DFT results

Q: What does r²SCAN give for Ba2RuNbO6 (P4/mmm) (+3% uniaxial strain along [110])?
A: The density of states within about 0.2 eV of the Fermi level is 0.210 states/eV per atom, the spin polarisation near the Fermi level is -72.65 %, the largest spin moment on one atom is 0.892 μB, the energy relative to the unstrained cell is 8.766 meV/atom and the uniaxial stress, positive in tension is 7.227 GPa.

Task: estimate the PBE result for TaAg (#65) (remark: without LO-TO splitting).
Answer: top optical phonon 157 cm⁻¹

Task: estimate the rigid-ion Morse (force field) result for BaSrTi<sub>2</sub>O<sub>6</sub> (#225) (+0.5% biaxial strain parallel to (110)).
Answer: energy relative to the unstrained cell 0.670 meV/atom and mean in-plane stress, positive in tension 1.713 GPa

Task: estimate the rSCAN result for cubic TaC.
Answer: volume 11 Å³ per atom
In experiments on it, the volume is 11.04 Å³/atom (diffraction).

Task: estimate the SCAN result for an ultrathin sheet of Bi<sub>2</sub>Te<sub>2</sub>Se.
Answer: hole mass (harmonic mean over directions) 0.307 m_e

Q: What does SevenNet-0 (machine-learned potential) give for LiPdCu (#74)?
A: The energy of formation is -0.3 eV per atom.

Task: estimate the RPBE result for TiVSi2 (Cmmm) (at 12 GPa).
Answer: volume 13 Å³ per atom

Q: What does r²SCAN give for an ultrathin sheet of MnCrS<sub>2</sub>Br<sub>2</sub> (lattice parameters set to CoCrS<sub>2</sub>Br<sub>2</sub> values)?
A: The density of states within about 0.2 eV of the Fermi level is 0.252 states/eV per atom, the spin polarisation near the Fermi level is 100 % and the largest spin moment on one atom is 3.593 μB.

Task: estimate the r2SCAN+rVV10 result for MgHfSb<sub>2</sub> (#166).
Answer: volume 25 Å³ per atom

Q: What does PBE+D3(BJ) give for 1T-NbTe<sub>2</sub> (#164) (-3% biaxial strain parallel to (0001))?
A: The lattice constant a is 3.525 Å, the lattice constant c is 6.786 Å, the density is 7.914 g/cm³, the mean distance to the nearest neighbour is 2.776 Å, the shortest distance from Nb to its first shell of neighbours is 2.776 Å and the longest distance from Nb to its first shell of neighbours is 2.776 Å.
When NbTe2 (P-3m1) is measured, a = 3.66 Å (nanostructure). When unstrained NbTe2 (hexagonal) is measured, the density is 7.6 g/cm³ (298 K).

Q: What does PBE give for V<sub>2</sub>Fe<sub>21</sub>B<sub>6</sub> (#225)?
A: The energy of formation is -0.2 eV per atom.

Task: estimate the PBE result for Hf<sub>2</sub>Zr<sub>3</sub>N<sub>5</sub> (#166) (+0.5% uniaxial strain parallel to [010]).
Answer: volume 12 Å³ per atom

Task: estimate the SevenNet-0 (machine-learned potential) result for VHf<sub>2</sub>TaO<sub>8</sub> (#35).
Answer: shear modulus (Hill average) 47.67 GPa, Young's modulus (Hill average) 132.0 GPa, Poisson's ratio (Hill average) 0.384, longitudinal speed of sound in a polycrystal 5.580 km/s, transverse speed of sound in a polycrystal 2.421 km/s and elastic Debye temperature 353.7 K

Q: What does r2SCAN+rVV10 give for ScAg (#221) (lattice parameters set to LaAg values)?
A: The density of states within about 0.2 eV of the Fermi level is 1.002 states/eV per atom.

Q: What does PBE give for 4H-SiC (+1% biaxial strain parallel to (10-10))?
A: The computed band gap is 2.1 eV.
Experiment gives unstrained SiC (4H, P63mc) a band gap of 3.2 eV (scanning tunnelling spectroscopy).

Task: estimate the LDA+U result for an ultrathin sheet of NiO (lattice parameters set to SnO values).
Answer: work function 5.5 eV

Q: What does MACE-MPA-0 (machine-learned potential) give for Ti<sub>5</sub>Mo<sub>2</sub>C<sub>3</sub>N<sub>4</sub> (#8)?
A: The bulk modulus is 299 GPa.

Task: estimate the PBEsol result for CsCl-type RhMg (#221).
Answer: Poisson's ratio (Hill average) 0.287, longitudinal speed of sound in a polycrystal 5.458 km/s, transverse speed of sound in a polycrystal 2.982 km/s and elastic Debye temperature 404.5 K

Task: estimate the PET-OMat-S (machine-learned potential) result for Pb<sub>2</sub>CaWO<sub>6</sub> (#225) (remark: without LO-TO splitting).
Answer: top optical phonon 826 cm⁻¹

Q: What does PBEsol give for TiVO<sub>4</sub> (#113) (+0.5% biaxial strain parallel to (001))?
A: The density of states within about 0.4 eV of the Fermi level is 0.396 states/eV per atom, the spin polarisation near the Fermi level is 80.52 %, the largest spin moment on one atom is 0.922 μB, the energy relative to the unstrained cell is 0.496 meV/atom and the mean in-plane stress, positive in tension is 1.928 GPa.

Q: What does RPBE give for SrO (#129) (remark: doubtful: it relaxed to a cell whose proportions differ from the given one's by over 8%)?
A: The energy of formation is -2.3 eV per atom.
When SrO (Fm-3m) is measured, the formation enthalpy is -589.1 kJ/mol (298 K).

Task: estimate the LDA result for zinc-blende HfC.
Answer: Poisson's ratio (Hill average) 0.437
In experiments on HfC (Fm-3m), the Poisson's ratio is 0.17 (298 K).

Task: estimate the PET-MAD-S 1.6 (machine-learned potential) result for K4SnS4 (P-43m).
Answer: bulk modulus 20 GPa

Task: estimate the PBE result for SrLa<sub>2</sub>P<sub>2</sub>Cl<sub>2</sub> (#9) (-1% biaxial strain parallel to (001)).
Answer: computed smallest direct gap 1.182 eV